Computed values

r2SCAN+U gives orthorhombic CuMn₂O₆ in No. 58 a net spin moment of 0.3 μ_B/atom.
DFT (r2SCAN) predicts that tetragonal CaAg₂GeSe₄ in No. 111 has a mass density of 4.81 g/cm³, an energy relative to the most stable decomposition products of 111 meV atom⁻¹ and a cohesive energy E_c of 3.38 eV/atom.
hybrid DFT (HSE06) predicts that Li2FeTiO4 in Cm has a calculated smallest direct gap of 2.05 eV and a mass density of 4.11 g/cm³.
DFT (r2SCAN) gives monoclinic NdMg₂RuO₆ in No. 7 (remark: 4f moments left out) a maximum on-site magnetic moment of 1.53 μB, a J_s of 0.00 T and an energy of the lowest non-ferromagnetic order relative to the ferromagnetic state of -20 meV per magnetic atom.
the RPA on formation and cohesion (on r2SCAN's orbitals) gives HoNiAl in P-62m a RPA-calculated E_form of -0.62 eV/atom.
DFT (r2SCAN) gives YZrFe4 in F-43m a maximum on-site magnetic moment of 2.56 μB, a J_s of 0.86 T and a modulus of the electron spin polarization P(E_F) of 13 %.
DFT (r2SCAN) gives orthorhombic NbCoAs in No. 62 a mass density of 9.01 g/cm³, an energy relative to the most stable decomposition products of 32 meV atom⁻¹, a cohesive energy E_c of 5.17 eV/atom and a N(E_F) of 0.40 per eV per atom.
DFT (r2SCAN) predicts that hexagonal Ta₂Ni₃Ga (202̄1) in No. 194 has a surface energy σ of 2.5 J/m².
DFT (r2SCAN) predicts that orthorhombic Th₃GeSi (010) in No. 65 has a work function of 3.0 eV.
r2SCAN+rVV10 predicts that monoclinic CaSbO₂Cl (100) in No. 11 has a surface energy σ of 0.4 J/m².
spin-polarised G0W0 from r2SCAN predicts that SnVO4 in Cmmm (start: r²SCAN) has a lowest empty d level relative to the conduction band minimum (G0W0 on top of r²SCAN) of 0.00 eV.
r2SCAN+rVV10 gives gamma-In₂Se₃ in No. 169 a mean atomic volume of 29 Å³ per atom. When it is measured, the volume is 28.22 Å³/atom (diffraction).
PBEsol+DMFT at 600 K with a fixed double counting, paramagnetic gives orthorhombic Sc₂Ni₃Ge₅ in No. 36 a paramagnetic DMFT band gap of 0.0 eV, a DMFT quasiparticle mass enhancement m*/m_b of 1.09, a DMFT Sommerfeld coefficient C_el/T per formula unit of 10.8 mJ/(mol K²), a largest unscreened (instantaneous) local moment along one axis within DMFT of 1.00 μB and a maximum persistent local magnetic moment along one axis in the paramagnetic state (DMFT) of 0.05 μB.
DFT (r2SCAN) predicts that Fe13Ge3 in Pm-3m has a mass density of 8.17 g/cm³, an energy relative to the most stable decomposition products of 31 meV atom⁻¹, a cohesive energy E_c of 4.55 eV/atom and a N(E_F) of 0.66 per eV per atom.
DFT (r2SCAN) gives hexagonal Ta₂AuAl₃ (112̄2) in No. 194 a surface energy σ of 2.2 J/m².
DFT (r2SCAN) predicts that Ca3SbBO3 in P63/mmc has a net spin moment of 0.0 μ_B/atom.
DFT (r2SCAN) predicts that rhombohedral Pb₄Hf₃TeO₁₃ (101̄7) in No. 160 has a surface energy σ of 1.0 J/m².
hybrid DFT (HSE06) gives rhombohedral Bi₂GeTe₄ in No. 166 a calculated smallest direct gap of 1.04 eV and a calculated band gap with SOC of 0.00 eV. Measurements on it find a band gap of 0.19 eV (trigonal) and a band gap of 0.2 eV.
hybrid DFT (HSE06) gives KBaBiO4 in I4mm a calculated E_g of 2.4 eV.
r2SCAN+rVV10 predicts that Sr3AsP2 in P-62m has a net spin moment of 0.0 μ_B/atom.
AFQMC on the volume (with the RPA's size correction) gives orthorhombic CaTiO3 in Pnma an AFQMC bulk modulus of 190.4 GPa, an AFQMC equilibrium volume of 11.12 Å³ per atom and an auxiliary-field quantum Monte Carlo correction to the volume of -0.2 %. When CaTiO3 (Pnma) is measured, the bulk modulus is 177 GPa (perovskite, adiabatic) and the volume is 11.17 Å³/atom (298 K, diffraction).
hybrid DFT (HSE06) gives monoclinic Ag₂CdSiS₄ in No. 7 a calculated E_g of 2.6 eV. When Ag2CdSiS4 (Pmn21) is measured, the band gap is 2.56 eV (powder, diffuse reflectance).
DFT (r2SCAN) gives benitoite-type BaSi₄O₉ a net spin moment of 0.0 μ_B/atom.
DFT (r2SCAN) predicts that monoclinic Fe₅Co₄Ge in No. 12 has a first-stage gravimetric S uptake capacity of 10.9 %.